{"formula": "Ca2PdIn6", "sg": "P-3m1", "xc": "DFT-r2SCAN", "Fermi-level density of states [per eV per atom]": 0.44}
{"formula": "SbTe2Se6", "sg": "C2/m", "xc": "r2SCAN+rVV10", "volume-normalised absorption cross-section of a small spherical particle in water over 400–700 nm [μm²/μm³]": 6.5, "volume-normalised absorption cross-section of a small spherical particle in water over 700–1350 nm [μm²/μm³]": 1.5}
{"formula": "C8H7CdFO6", "sg": "P-1", "xc": "DFT-r2SCAN", "band gap Eg neglecting spin-orbit coupling (r2SCAN) [eV]": 3.77}
{"formula": "Ag2Au9Zn4", "sg": "P-3m1", "xc": "DFT-r2SCAN", "Fermi-level density of states [per eV per atom]": 0.28}
{"formula": "C3H5N7O2", "sg": "Cc", "xc": "r2SCAN+rVV10", "electron density-of-states effective mass [m_e]": 6.3, "conduction band effective density of states Nc at 300 K [cm^-3]": 4e+20, "ΔE to next CB [eV]": 0.00, "hole mass [m_e]": 8.6, "hole DOS effective mass [m_e]": 10, "effective density of states for holes at T = 300 K [cm^-3]": 8.1e+20}
{"formula": "Ba2Al2S5", "sg": "C2/c", "xc": "r2SCAN+rVV10", "modulus of elasticity in shear [GPa]": 18.7, "elastic modulus [GPa]": 48.6, "ν": 0.30, "mass density [g/cm^3]": 3.53, "bulk modulus of elasticity [GPa]": 39.0, "universal anisotropy index A^U": 0.99}
{"formula": "PdPtTe4", "sg": "P2/m", "xc": "r2SCAN+rVV10", "volume-normalised absorption cross-section of a small spherical particle in water over 400–700 nm [μm²/μm³]": 15, "volume-normalised absorption cross-section of a small spherical particle in water over 700–1350 nm [μm²/μm³]": 3.7}
{"formula": "Pd6SbAs2", "sg": "C2/m", "xc": "DFT-r2SCAN", "bulk resistivity times mean free path along the axis where the product is largest [×10⁻¹⁶ Ω m²]": 20.3}
{"formula": "SrMg2InSn", "sg": "I4mm", "xc": "DFT-r2SCAN", "volume-normalised absorption cross-section of a small spherical particle in water over 400–700 nm [μm²/μm³]": 15, "volume-normalised absorption cross-section of a small spherical particle in water over 700–1350 nm [μm²/μm³]": 6.5}
{"formula": "V2S", "sg": "P4/nmm", "xc": "DFT-HSE06", "computed energy band gap [eV]": 0.00}
{"formula": "BaZnIn", "sg": "C2/m", "xc": "DFT-r2SCAN", "remark": "metallic, and in good metals electrons carry most of the heat", "electronic thermal conductivity at 300 K from the Wiedemann–Franz law (PBEsol) [W m⁻¹ K⁻¹]": 8.3, "Pugh ratio (K/G)": 1.81, "longitudinal acoustic velocity [km/s]": 2.60, "vt [km/s]": 1.47, "mean sound speed [km/s]": 1.63, "T_Debye [K]": 157, "minimum lattice thermal conductivity [W m⁻¹ K⁻¹]": 0.32}
{"formula": "NaMnP2O7", "sg": "P21", "xc": "r2SCAN+U shifted to the HSE06 gap", "energy at which direct absorption first reaches 1 per micrometre [eV]": 3.27, "computed onset energy in excess of the band gap Eg [eV]": 0.04, "energy at which direct absorption first reaches 10 per micrometre [eV]": 3.42, "absorption coefficient at 589 nm from direct transitions [per μm]": 0.00, "ideal PCE at 0.5 μm absorber thickness (direct transitions only) [%]": 2.4}
{"formula": "LaAu2Al4Si", "sg": "P4/nmm", "xc": "DFT-r2SCAN", "stiffness matrix element C11 [GPa]": 170, "stiffness matrix element C12 [GPa]": 78.5, "stiffness matrix element C13 [GPa]": 77.9, "stiffness matrix element C33 [GPa]": 176, "stiffness matrix element C44 [GPa]": 69.6, "stiffness matrix element C66 [GPa]": 75.3}
{"formula": "CaIr2As2", "sg": "P4/nmm", "xc": "DFT-r2SCAN", "plasma frequency ωp [eV]": 3.83, "√⟨v_F²⟩ [×10⁵ m/s]": 5.42, "ρλ [×10⁻¹⁶ Ω m²]": 19.3, "plasma frequency along the direction where it is lowest [eV]": 1.97, "ωp,max [eV]": 4.49, "product of resistivity and electron mean free path along the most favourable axis [×10⁻¹⁶ Ω m²]": 14.4}
{"formula": "Ca4CeNp3N8", "sg": "R-3m", "xc": "DFT-r2SCAN", "computed energy band gap [eV]": 0.00}
{"formula": "IrSi3P3", "sg": "P21", "xc": "DFT-HSE06", "computed energy band gap [eV]": 2.03, "experimental value": "IrSi3P3 (Cm): smallest direct gap = 1.8 eV (powder, diffuse reflectance)"}
{"formula": "Cs2ZnS2", "sg": "Ibam", "xc": "r2SCAN+rVV10 shifted to the HSE06 gap", "zero-frequency electronic refractive index": 2.01, "high-frequency dielectric constant": 4.04, "589 nm refractive index": 2.08, "double refraction at long wavelengths": 0.075, "birefringence at 589 nm": 0.086, "Abbe number": 19}
{"formula": "Pt2CuAu", "sg": "R-3m", "xc": "DFT-r2SCAN", "ħω_p (intraband, unscreened) [eV]": 7.01, "minimum Drude plasma frequency over polarization directions [eV]": 5.89, "lowest bulk plasmon energy [eV]": 23.10, "negative of the ratio of the real to the imaginary part of the permittivity at 633 nm": 0.66, "total solar absorptance of an opaque surface [%]": 29, "T_lum (film thickness 10 nm) [%]": 24}
{"formula": "CrO(SO4)", "sg": "Pnma", "xc": "r2SCAN+U", "Cr 3d projected DOS at the Fermi level (states/eV per Cr atom)": 0.20, "S 3p projected DOS at the Fermi level (states/eV per S atom)": 0.001, "O 2p projected DOS at the Fermi level (states/eV per O atom)": 0.060}
{"formula": "GaPO3S", "sg": "P1", "xc": "r2SCAN shifted to the HSE06 gap", "energy at which direct absorption first reaches 1 per micrometre [eV]": 5.81, "computed onset energy in excess of the band gap Eg [eV]": 0.65, "energy at which direct absorption first reaches 10 per micrometre [eV]": 6.35, "absorption coefficient at 589 nm from direct transitions [per μm]": 0.00, "ideal PCE at 0.5 μm absorber thickness (direct transitions only) [%]": 0.0}
{"formula": "Y12Co6Sn", "sg": "Im-3", "xc": "DFT-r2SCAN", "number of interstitial electrons per formula unit": 1.43}
{"formula": "Sr2GaSbSe5", "sg": "Cmc21", "xc": "r2SCAN+rVV10", "electron density-of-states effective mass [m_e]": 0.28, "conduction band effective density of states Nc at 300 K [cm^-3]": 3.7e+18, "ΔE to next CB [eV]": 0.50, "hole mass [m_e]": 0.56, "hole DOS effective mass [m_e]": 0.88, "effective density of states for holes at T = 300 K [cm^-3]": 2.1e+19}
{"formula": "NaPmSe2", "sg": "R-3m", "xc": "r2SCAN+rVV10", "electron density-of-states effective mass [m_e]": 1.2, "conduction band effective density of states Nc at 300 K [cm^-3]": 3.5e+19, "ΔE to next CB [eV]": 2.42, "hole mass [m_e]": 1.1, "hole DOS effective mass [m_e]": 2.8, "effective density of states for holes at T = 300 K [cm^-3]": 1.2e+20}
{"formula": "Li3CuF7", "sg": "Cm", "xc": "DFT-r2SCAN", "hole effective mass along the b axis [m_e]": 2.5, "effective mass of holes in the c direction [m_e]": 4.9}
{"formula": "EuMg3Ge3", "sg": "Cmcm", "xc": "DFT-r2SCAN", "magnetic moment per atom [Bohr magnetons per atom]": 0.00}
{"formula": "Cs2RbTiF6", "sg": "P-1", "xc": "r2SCAN+U", "2p orbital population per F atom (occupied states)": 5.7, "centroid of the occupied F 2p PDOS (E_VBM = 0) [eV]": -5.54}
{"formula": "LaMg4Pt2", "sg": "P42/mnm", "xc": "DFT-r2SCAN", "spectral width of the hyperbolic regime [eV]": 0.00, "mean imaginary part of the interband dielectric function from 800 to 2500 nm": 39}
{"formula": "Ag14AlSn", "sg": "Amm2", "xc": "DFT-r2SCAN", "plasma frequency ωp [eV]": 6.23, "√⟨v_F²⟩ [×10⁵ m/s]": 9.78, "ρλ [×10⁻¹⁶ Ω m²]": 13.5, "plasma frequency along the direction where it is lowest [eV]": 5.73, "ωp,max [eV]": 6.70, "product of resistivity and electron mean free path along the most favourable axis [×10⁻¹⁶ Ω m²]": 12.7}
{"formula": "Ag3P11", "sg": "Cm", "xc": "DFT-r2SCAN", "mean atomic volume [Å³/atom]": 20.5, "experimental value": "volume = 20.31 Å³/atom (diffraction)"}
{"formula": "ScCu", "sg": "Cmcm", "xc": "DFT-r2SCAN", "CIELAB lightness L*": 78, "a* coordinate in CIELAB color space": 4, "b*": 13, "metric chroma C*ab": 13}
{"formula": "K2MnI5", "sg": "I4mm", "xc": "DFT-HSE06", "computed direct gap Eg^dir [eV]": 0.27}
{"formula": "La3MoN5", "sg": "I4/mcm", "xc": "DFT-r2SCAN", "linear pressure coefficient of Eg [meV/GPa]": -12.8, "computed dE_g/d ln V [eV]": 1.63, "computed direct-gap volume deformation potential aV [eV]": 2.01, "bulk modulus of elasticity [GPa]": 128}